Calculated properties

Task: estimate the PET-OMat-S (machine-learned potential) result for the (100) surface of LaNi4In6 (space group I-42m) (10.0 Å film).
Answer: surface energy 1.16 J/m2

Q: What does GGA-PBEsol give for Mg4Zn4Te3Se5 (space group P1)?
A: The average volume per atom is 26.5 Å³/atom.

Q: What does r²SCAN+D3(BJ)-ATM give for BaVSn2F8 (space group P-1)?
A: The max. atomic spin moment ms is 2.401 Bohr magnetons.

Task: estimate the r2SCAN meta-GGA result for a neutral W-on-Ta antisite (site 1 of 2) in a sheet of Ta2WMo2S10 (30-atom cell).
Answer: distance between the outermost atomic planes 3.102 angstrom, average outward displacement of the defect's nearest neighbors -0.037 angstrom and largest displacement magnitude among host-lattice atoms 0.045 angstrom

Task: estimate the GGA-PBEsol result for CaF6Rb2Zn (space group No. 225).
Answer: calculated largest eigenvalue gap in the neighborhood of the Fermi level 5.496 eV and calculated electronic gap between occupied and empty levels 5.496 eV

Task: estimate the HSE06 hybrid DFT result for the (100) face of Co3W (space group No. 59) (4.0 Å slab).
Answer: net spin moment 0.85 μB/atom

Task: estimate the GGA-PBEsol result for the (10-10) face of NbV5 (space group No. 164) (7.4 Å slab).
Answer: calculated energy gap 0.00 eV

Task: estimate the GGA-PBEsol result for a substitutional Ca impurity at the Mg site in Cd3MgO6Zn2 (space group No. 146) (substituted fraction x = 1/4).
Answer: substitutional energy -0.75 eV

Q: What does r2SCAN meta-GGA give for a substitutional B impurity at the N site (next to 1 Hf, 4 Nb and 1 Ti) in HfN4NbTi2 (space group No. 99) (substituted fraction x = 1/16) (remark: doubtful)?
A: The substitutional energy is 1.21 eV.

Task: estimate the r2SCAN meta-GGA result for the (11-20) face of WC-type SeZr (5.3 Å slab).
Answer: calculated energy gap 0.00 eV

Q: What does r2SCAN meta-GGA give for a neutral Sr-on-Tl antisite (site 2 of 2) in BaSrTl2I6 (space group R3) (30-atom cell, from the pure elements)?
A: The energy of formation is -1.28 eV.

Task: estimate the GGA-PBEsol result for a substitutional Fe impurity at the Pt site (next to 2 Mo, 6 Ni and 4 Pt) in MoNi5Pt6 (space group No. 65) (substituted fraction x = 1/18).
Answer: D(E) averaged from about 0.4 eV below to about 0.4 eV above EF 1.166 states/eV per atom, spin polarisation of the electronic states near the Fermi level -24.96 %, total magnetic moment per cell 9.815 Bohr magnetons and max. atomic spin moment ms 2.707 Bohr magnetons

Task: estimate the r2SCAN meta-GGA result for a neutral Rb vacancy in RbAlSbH (space group R3m) (32-atom cell).
Answer: average outward displacement of the defect's nearest neighbors 0.079 angstrom and largest displacement magnitude among host-lattice atoms 0.090 angstrom

Q: What does HSE06 hybrid DFT give for Al2Ir3Y (space group No. 191)?
A: The average volume per atom is 16.7 Å³/atom.

Task: estimate the r2SCAN meta-GGA result for the (010) face of HgSSeZn (space group No. 6) (14.1 Å slab).
Answer: IP 5.76 eV

Q: What does HSE06 hybrid DFT give for neutral He in an interstitial position in α-uranium trioxide (space group No. 164) (supercell size: 36 atoms)?
A: The calculated largest eigenvalue gap in the neighborhood of the Fermi level is 3.058 eV and the calculated electronic gap between occupied and empty levels is 3.058 eV.
When UO3 (P-3m1) is measured, the band gap is 2.26 eV (film, UV-vis spectroscopy).

Q: What does r2SCAN meta-GGA give for C3Ti2Zr (space group No. 139)?
A: The average volume per atom is 11.2 Å³/atom.

Task: estimate the BLYP result for the (110) surface of ScHfCu (space group I4mm) (4.4 Å film).
Answer: work function Φ 2.51 eV

Task: estimate the GGA-PBEsol result for a substitutional C impurity at the B site (9-fold site) in B4Ba2Pd5 (space group No. 12) (substituted fraction x = 1/12).
Answer: substitutional energy 0.79 eV

Q: What does r²SCAN+rVV10 give for a two-dimensional (2D) nanosheet of CaI3Tl (space group No. 11) (2L)?
A: The electron band mass is 0.92 m0.

Q: What does GGA-PBEsol give for Ta substituting for Ti (site 1 of 7) in Ti13Nb3 (space group Amm2) (1 in 26)?
A: The substitutional energy is 0.08 eV.

Task: estimate the PET-OMat-S (machine-learned potential) result for Hf6N8NbZr (space group No. 5).
Answer: formation energy from the elements -1.72 eV/atom

Q: What does PET-OMat-S (machine-learned potential) give for Mo8Ti (space group No. 139)?
A: The formation energy from the elements is -0.08 eV/atom.

Q: What does r2SCAN meta-GGA give for MgPt2Sn3Sr2 (space group No. 8)?
A: The average volume per atom is 24.6 Å³/atom.